Calculated properties

Cd<sub>2</sub>HgTe<sub>3</sub> (space group P3m1) was studied in MACE-MPA-0 (machine-learned potential), where its V/N equals 36.9 Å³ per atom.
Experiment gives unstrained TiO2 (P21/c) a volume of 8.68 Å³/atom (diffraction). baddeleyite-type titanium(IV) oxide (space group P2<sub>1</sub>/c) (+3% (100) biaxial strain) was studied in PET-MAD-S 1.6 (machine-learned potential) (remark: doubtful), where its V/N equals 10.7 Å³ per atom.
Ga<sub>5</sub>AlAs<sub>5</sub>P (space group P3m1) was studied in DFT-PBE, where its V/N equals 23.4 Å³ per atom.
W<sub>3</sub>MoS<sub>3</sub>Se<sub>5</sub> (space group P3m1) (under uniaxial strain of -3% in the [11-20] direction) was studied in GFN1-xTB (tight binding), where its V/N equals 17.9 Å³ per atom.
BaLaFe<sub>2</sub>O<sub>6</sub> (space group Fm-3m) (under uniaxial strain of -3% in the [111] direction) was studied in SevenNet-l3i5 (machine-learned potential), where its V/N equals 12.4 Å³ per atom.
Within DFT (LDA), AlI3O9 (space group P63) is found to have a V/N of 12.8 Å³ per atom.
Within optB88-vdW, CdZnTe<sub>2</sub> (space group P-3m1) is found to have a V/N of 30.7 Å³ per atom.
Within DFT-PBE, WMo<sub>3</sub>N<sub>4</sub> (space group C2/m) (+0.75% (001) biaxial strain) is found to have a V/N of 10.2 Å³ per atom.
Within DFT (LDA), Pb<sub>2</sub>SSe (space group R-3m) (under uniaxial strain of -0.5% in the [1-100] direction) is found to have a V/N of 26.1 Å³ per atom.
SiNb<sub>2</sub>N<sub>3</sub> (space group P-3m1) (-3.6% (0001) biaxial strain) was studied in SevenNet-l3i5 (machine-learned potential), where its V/N equals 9.3 Å³ per atom.
Experimentally, Ge (Fd-3m) has a volume of 22.64 Å³/atom (298 K, diffraction). 4H-Ge (space group P63/mmc) was studied in GFN1-xTB (tight binding), where its V/N equals 24.4 Å³ per atom.
In experiments on unstrained NbN (P63/mmc), the volume is 10.55 Å³/atom (diffraction). δ′-niobium(III) nitride (space group P6<sub>3</sub>/mmc) (under uniaxial strain of +2.4% in the [0001] direction) was studied in DFT-PBEsol, where its V/N equals 10.6 Å³ per atom.